## CdCl2-type cobalt dichloride
DFT-PBEsol results
V/N: 20.5 Å³/atom
measured: volume = 21.09 Å³/atom (diffraction)

## NiAs-type manganese arsenide
HSEsol results
heat of formation: -0.44 eV atom⁻¹
measured: formation enthalpy = -57 kJ/mol (hexagonal, 298 K)

## CsAg5Te3 in P4_2/mnm, #136
revTPSS results
cell length a: 14.582 angstrom
c: 4.491 angstrom
measured: a = 14.672, c = 4.601 Å (diffraction)

## niobium pentaiodide in P-1, #2, structure from r2SCAN with the rVV10 vdW correction
r2SCAN0 results
calculated smallest direct gap: 2.21 eV

## hübnerite (manganese(II) tungstate)
AM05 results
cell length a: 4.724 angstrom
unit-cell parameter b: 5.721 angstrom
c: 4.968 angstrom
β angle: 91.13 °
measured: a = 4.83, b = 5.76, c = 4.998 Å (300 K, neutron powder diffraction, on the paper's own axes)

## A15 V3Ge in Pm-3n, #223
OFR2 results
total magnetic moment per atom: 0.05 μB per atom

## Ba3Dy2P4S16 in Pbcn, #60
RPBE results
heat of formation: -1.13 eV atom⁻¹

## rocksalt europium monosulfide
revPBE results
bulk elastic modulus: 47 GPa
measured: bulk modulus = 60 GPa

## spinel tin(IV) nitride
rev-vdW-DF2 results
cell length a: 9.098 angstrom
measured: a = 9.037 Å (powder, neutron diffraction)

## full-Heusler Ni2HfSn in Fm-3m
r2SCAN+D3 results
longitudinal sound speed: 4.69 km s⁻¹
shear-wave speed: 2.27 km s⁻¹
Debye characteristic temperature: 304 K
measured: Debye temperature = 280 K (calorimetric, low-temperature specific heat)

## α-titanium sesquioxide
DFT-HSE06 results
V/N: 10.5 Å³/atom
measured: volume = 10.44 Å³/atom (diffraction)

## Ti2Ag in I4/mmm, #139
SCAN results
heat of formation: -0.08 eV atom⁻¹
measured: formation enthalpy = -6.901 kJ/mol (powder, direct synthesis calorimetry)

## beta-manganese monosulfide
rev-vdW-DF2 results
heat of formation: -0.65 eV atom⁻¹
measured: formation enthalpy = -47.6 kcal/mol (β, sphalerite, 298 K)

## calcite-type ferrous carbonate, lattice parameters and atomic positions from r2SCAN+D3
DFT-HSE06 results
remark: on the structure from r²SCAN+D3, of the electrons alone, at long wavelengths
refr. index: 1.80
birefringence δ: 0.227
measured: refractive index = 1.789 (calcite type, geometric mean of ordinary (twice) and extraordinary indices), size of the birefringence = 0.24 (siderite, at 589 nm)

## lanthanum copper oxysulfide in P4/nmm, #129
BLYP results
heat of formation: -2.10 eV atom⁻¹

## o-Fe7C3 in Pnma, #62
r2SCAN+D4 results
stiffness matrix element C33: 408 GPa
stiffness matrix element C44: 101 GPa
stiffness matrix element C66: 70.2 GPa